Simulation summary

Within r²SCAN, orthorhombic SrGa2O4 (space group Pnma, No. 62) is found to have a volume per atom of 11.0 Å3/atom. As measured, SrGa2O4 (P21/c) has a volume of 14.42 Å³/atom (diffraction).

Within r²SCAN, tetragonal ScFeC2 (space group P4/nmm, No. 129) is found to have a volume per atom of 10.4 Å3/atom.

Within r²SCAN, orthorhombic HfO2 (space group Pbca, No. 61) is found to have a volume per atom of 11.6 Å3/atom. When it is measured, the volume is 11.04 Å³/atom (diffraction).

Within r²SCAN, monoclinic SrAgHfTaO6 (space group P2_1, No. 4) is found to have a volume per atom of 12.9 Å3/atom.